MACE-MPA-0 (machine-learned potential) predicts that CsLiTe in P4/nmm has an elastic modulus C44 of 7.53 GPa, an isotropic Poisson ratio (VRH) of 0.226, a longitudinal sound velocity vl (polycrystalline) of 2.740 km/s, an isotropic aggregate VS of 1.630 km/s and a θD from the mean sound velocity of 162.4 K. DFT-HSE06 gives GeSi2 in P3m1 (+2.4% uniaxial strain along [0001], other dimensions held) a computed direct band gap of 2.021 eV. DFT-r2SCAN predicts that RuPdCaSi2 in I-4m2, #119 has a V/N of 16.9 Å³ per atom. DFT-r2SCAN gives Al5NAsP2Sb in Cm, #8 a V/N of 19.9 Å³ per atom. DFT-PBEsol predicts that Sc5AgS8 in F-43m (remark: doubtful) has a static dielectric constant of 15.5. DFT-PBEsol gives α-CrSr2O4 a density of 5.488 g/cm^3, an average distance from each atom to its closest neighbor of 2.072 Å, a cell length a of 3.752 Å, a unit cell dimension c of 12.52 Å and an average of the 9 shortest interatomic distances from the Sr site of 2.618 Å. Experiment gives it a = 3.819, c = 12.505 Å (powder XRD). r2SCAN+D3(BJ) gives LiAg2AsTeSe3 in P1, #1 a computed Eg of 0.66 eV. DFT (LDA) predicts that Ca2SCl2 in P-3m1, #164 has a lowest optical phonon frequency at Γ (imaginary shown as negative) of 97.56 cm-1. HSE12s+SOC predicts that Al2Ga5P3Sb4 in R3m, #160 (ε_biax = +3% in the (0001) plane, all other strains zero) has an E(ε) − E(0) of 21.27 meV per atom and an avg. in-plane stress (+ = tension) of 4.218 GPa. DFT-HSE06 predicts that Rb4TeSe in P4/mmm, #123 has a V/N of 47.9 Å³ per atom. DFT-HSE06 predicts that GaInAsP in Cc, #9 has an InGaP2–InGaAs2 mixing energy (I-42d endmembers as reference) of 3.462 meV per atom. PBEsol+SOC predicts that AuIrSc4 in P4/mmm, #123 (remark: doubtful: a missing or small moment may come from starting with too little spin, or none) has a net magnetic moment μ of 0.00 Bohr magnetons per atom. rev-vdW-DF2 gives PtMn in P4/mmm (+0.8% uniaxial strain along [001]) a computed Eg of 0.00 eV. As measured, unstrained PtMn (P4/mmm) has a band gap of 0 eV (metallic, no gap). DFT-r2SCAN predicts that GaB3N4 in Cm, #8 has a hardness (Vickers, empirical estimate) of 31.40 GPa, a longitudinal sound velocity vl (polycrystalline) of 11.29 km/s, an isotropic aggregate VS of 6.774 km/s and a θD from the mean sound velocity of 1153 K. SCAN+rVV10 gives ZrCu2Ga in Fm-3m (-1.5% uniaxial strain along [111]) a V/N of 14.4 Å³ per atom. DFT-PBEsol predicts that NbTlO4 in Pnc2, #30 has a lowest optical phonon frequency at Γ (imaginary shown as negative) of 84.63 cm-1, a mean electronic dielectric constant ε∞ of 6.476 and a n_avg (long-wavelength limit, mean over directions) of 2.545. r2SCAN+rVV10 predicts that GeSSe in P-3m1, #164 has a V/N of 21.4 Å³ per atom. DFT-PBEsol gives hcp palladium a θD from the mean sound velocity of 263.8 K. When Pd (phase not stated) is measured, the Debye temperature is 275 K (calorimetric, from heat capacity near T = half theta). DFT-HSE06 gives CdZn3W4O16 in P2 (-1% biaxial strain in the (100) plane) a computed Eg of 4.41 eV. DFT-r2SCAN gives Ca2RbCl5 in Immm, #71 (under 3 GPa pressure) a static dielectric constant of 6.5. PET-OMat-S+D3(BJ) (machine-learned potential) gives PbZnP2 in I-42d, #122 ((001) plane strained biaxially by +2%) an E(ε) − E(0) of 4.775 meV per atom and an avg. in-plane stress (+ = tension) of 1.593 GPa. MACE-MPA-0 (machine-learned potential) gives RuNbVTa in P4mm, #99 (cell parameters taken from TaVMoRu) (remark: without LO-TO splitting) a top zone-centre optical mode of 286 cm-1. DFT-PBEsol gives PbIn2Cl6 in R3, #146 (cell parameters taken from In2PbBr6) a static dielectric constant of 12.4. DFT-PBEsol predicts that B4 magnesium selenide ((0001) plane strained biaxially by +1%) has a lowest optical phonon frequency at Γ (imaginary shown as negative) of 56.21 cm-1, a mean electronic dielectric constant ε∞ of 4.761, a n_avg (long-wavelength limit, mean over directions) of 2.182 and a birefringence (ne − no) of 0.034. Experimentally, unstrained MgSe (rock salt, Fm-3m) has a refractive index of 2.44 (at 589 nm). Experimentally, unstrained MgSe (rock-salt, Fm-3m) has an electronic permittivity of 5.95.